AuMn3N (space group Pm-3m), (210) surface; r2SCAN; surface energy σ 1.74 J/m^2
SrI2 (space group R-3m); r²SCAN+rVV10; mean atomic volume 45.4 Å³/atom [experiment: SrI2 (Pbca): volume 41.45 Å³/atom (diffraction)]
Sc2Se2S (space group Pmmm); HSE06; formation enthalpy -1.98 eV per atom
LiFeO5S (space group Pnma); r²SCAN+U; ρ 3.38 g/cm³; energy relative to competing phases 67 meV/atom